formula	symmetry	system	functional	remark	result	measured
AuScO2	R-3m	-	GGA-PBEsol	-	softest optical mode frequency at q = 0 (negative if unstable) 111.1 1/cm; average ε∞ 7.627; long-wavelength index of refraction (isotropic average) 2.762	-
Mg2VO3	Immm	-	PBEsol+SOC	-	largest local magnetic moment (spin contribution) 2.324 Bohr magnetons; magnitude of the largest atomic orbital magnetic moment 0.031 Bohr magnetons	-
LN-type zinc metatitanate	-	uniaxial [0001] strain of +3.6%	MS1	-	calculated bandgap 3.37 eV	unstrained ZnTiO3 (R-3): band gap 3.1 eV
TaNbPdSe6	Cm	-	MS-B86bl	doubtful: it includes the strain energy of another functional's geometry	heat of formation -0.64 eV/atom	-
BaCa5O6	C2/m	+1.5% biaxial strain in the (001) plane	HSE	-	calculated lowest direct bandgap 4.892 eV; strain energy 4.062 meV/atom; mean in-plane stress σ∥ (positive = tensile) 3.102 GPa	-
Ge2H8NO2P	P21/c	-	rVV10	doubtful: it relaxed to a cell whose proportions differ from the given one's by over 8%	heat of formation -0.43 eV/atom	-
RuIn3	P42/mnm	uniaxial [100] strain of +0.5%	GGA-PBEsol	-	atomic volume 22.1 Å3/atom	-
MnFeAl	I4mm	-	SevenNet-l3i5 (machine-learned potential)	doubtful: it relaxed to a cell whose proportions differ from the given one's by over 8%	atomic volume 12.1 Å3/atom	-
C14H12Cl6Si2	P-1	at 1.5 GPa	r²SCAN+D3(BJ)	-	atomic volume 11.9 Å3/atom	C14H12Cl6Si2 (P-1) at ambient pressure: volume 13.78 Å³/atom (293 K, diffraction)
cubic perovskite cadmium titanate	Pm-3m	-	GGA-PBEsol	-	near-Fermi-level density of states (DOS, window half-width ≈ 0.2 eV) 0.111 states/eV per atom; energy relative to the Pna21 phase 173.5 meV/atom	-
LaAu2Si2	P4/nmm	at the lattice parameters of UAu2Si2	HSE	-	near-Fermi-level density of states (DOS, window half-width ≈ 0.2 eV) 0.239 states/eV per atom	-
CaCd2O3	Cmmm	-	GGA-PBEsol	-	near-Fermi-level density of states (DOS, window half-width ≈ 0.2 eV) 0.122 states/eV per atom	-
PbPdBN	P4/nmm	-	GGA-PBEsol	-	heat of formation -0.09 eV/atom	-
Zr4SnC2Se	P-6m2	-2.25% (0001) biaxial strain, out-of-plane dimension fixed	r²SCAN	-	calculated bandgap 0.00 eV	-
NiAuIn3	P2/m	-	r²SCAN	-	calculated bandgap 0.00 eV	-
Y6Ga3O2	I4/mmm	-	HSE	-	bulk modulus B0 76 GPa	-
C15 NpRu2	-	-	PET-OMat-S (machine-learned potential)	-	atomic volume 17.3 Å3/atom	volume 17.20 Å³/atom (diffraction)
ordered Hg0.4Cd0.6Te	R3m	under biaxial strain of -1% in the (11-20) plane	PET-OMAD-S (machine-learned potential)	-	atomic volume 34.1 Å3/atom	-
Mg5Hg2Se7	R3m	-	PET-OMat-S (machine-learned potential)	-	softest optical mode frequency at q = 0 (negative if unstable) 17.56 1/cm	-
MgZn3Hg2Te6	C2	under biaxial strain of +0.8% in the (001) plane	revM11	-	calculated lowest direct bandgap 5.534 eV	-
InGaO3	P61	uniaxial [0001] strain of -3%	GGA-PBEsol	doubtful	hole effective mass (harmonic mean over directions) 5.883 m₀	-
V4N3	I4/mmm	at the lattice parameters of Nb4N3	BLYP	-	calculated bandgap 0.00 eV	-
Ni3Cd4	R-3m	-	GGA-PBEsol	-	atomic volume 17.6 Å3/atom	-
Na2AlH5	P4/mmm	-	optB88-vdW	-	electron band mass 0.45 m₀	-